Ge₁₅Si (Pm) / PET-MAD-S 1.6 (machine-learned potential) / mean atomic volume: 22.8 Å³/atom
WGeSi (Cm), uniaxial [010] strain of +2% / GGA-PBEsol / mean atomic volume: 14.4 Å³/atom
TlYOSe (Pmm2), biaxially strained by +1.6% in the (010) plane / GGA-PBE / mean atomic volume: 30.0 Å³/atom
4H-carborundum, under 2.5 GPa pressure / PET-MAD-S 1.6 (machine-learned potential) / mean atomic volume: 10.2 Å³/atom; vs measured: SiC (R3m) at ambient pressure: volume = 10.33 Å³/atom (diffraction)
SnPbSTe (C2/m), uniaxial [010] strain of -1% / PET-MAD-S 1.6 (machine-learned potential) / mean atomic volume: 29.5 Å³/atom
Mn₃LiK₂F₁₂ (C2/m) / PBE+U / mean atomic volume: 15.5 Å³/atom
Nb₄TaCN₄ (Amm2), under 12 GPa pressure / rev-vdW-DF2 / mean atomic volume: 10.7 Å³/atom
Si₂GeO₆ (C222), biaxially strained by +1% in the (001) plane / DFT-LDA / mean atomic volume: 14.5 Å³/atom
rock-salt TiN (Fm-3m), -1% biaxial strain in the (001) plane / GFN1-xTB (tight binding) / mean atomic volume: 9.1 Å³/atom; vs measured: unstrained TiN (Fm-3m): volume = 9.49 Å³/atom (diffraction)
tetragonal Pb₂CsCl₅ / GGA-PBE / mean atomic volume: 30.4 Å³/atom; vs measured: volume = 30.19 Å³/atom (223 K, diffraction)
D019 MgCd3 (P63/mmc) / PBE+D3(BJ) / mean atomic volume: 20.4 Å³/atom; vs measured: volume = 21.22 Å³/atom (diffraction)
AlCu₃Pd₃Fe (P-4m2), biaxially strained by +1.6% in the (001) plane / EAM (force field) / mean atomic volume: 13.8 Å³/atom
SnMgO₂ (P2₁/m), uniaxial [010] strain of +1% / LAK / mean atomic volume: 17.0 Å³/atom
Al₂PN (P-4m2), under 2 GPa pressure / GGA-PBE / mean atomic volume: 14.8 Å³/atom
Ti4V3N7 (C2/m) / GFN1-xTB (tight binding) / mean atomic volume: 8.3 Å³/atom
NiCo₃Si₈ (Cmmm), uniaxial [100] strain of +1.5% / PET-MAD-S 1.6 (machine-learned potential) / mean atomic volume: 12.6 Å³/atom
YGaIn₂N₄ (Pm), uniaxial [001] strain of -1% / SevenNet-l3i5 (machine-learned potential) / mean atomic volume: 15.4 Å³/atom
CuPt-ordered Ga2PAs (R3m), -1% biaxial strain in the (0001) plane / GGA-PBEsol / mean atomic volume: 21.0 Å³/atom
Al₂GaP₂As (Imm2) / GFN1-xTB (tight binding) / mean atomic volume: 21.8 Å³/atom
Al₄NiPt₂Co (I4mm) / PET-OMat-S (machine-learned potential) / mean atomic volume: 13.4 Å³/atom
In₃TiO₆ (R3) / GGA-PBEsol / mean atomic volume: 12.3 Å³/atom
Hg₂BaPAs (P4mm) / GGA-PBEsol / mean atomic volume: 29.3 Å³/atom
ZnI₂O₆ (P2₁), biaxially strained by +1.5% in the (001) plane / GGA-PBEsol / mean atomic volume: 14.5 Å³/atom
MoWS₂Se₂ (P3m1), biaxially strained by -2.4% in the (0001) plane / GFN1-xTB (tight binding) / mean atomic volume: 17.6 Å³/atom
LaScO3 (R-3c), at 2 GPa / GGA-PBEsol / mean atomic volume: 12.9 Å³/atom; vs measured: LaScO3 (Pnma) at ambient pressure: volume = 13.31 Å³/atom (diffraction)
Al₈Mn₄Zr (I4/mmm), under 2 GPa pressure / PET-OMat-S (machine-learned potential) / mean atomic volume: 14.0 Å³/atom
TaVCSn (Pmm2), at 10 GPa / GGA-PBE / mean atomic volume: 16.2 Å³/atom
CdSnO2 (P4mm) / rev-vdW-DF2 / mean atomic volume: 17.4 Å³/atom
Th₂Ge (I4/mcm) / GGA-PBEsol / mean atomic volume: 26.7 Å³/atom
In5Al3N4P4 (P3m1), +1% biaxial strain in the (0001) plane / PET-OMAD-S+D3(BJ) (machine-learned potential) / mean atomic volume: 18.0 Å³/atom
magnesium dihydride (Pnma) / PET-OMat-S (machine-learned potential) / mean atomic volume: 8.3 Å³/atom; vs measured: MgH2 (P42/mnm): volume = 10.27 Å³/atom (diffraction)
CuMgO₂ (Pm) / GGA-PBE / mean atomic volume: 12.4 Å³/atom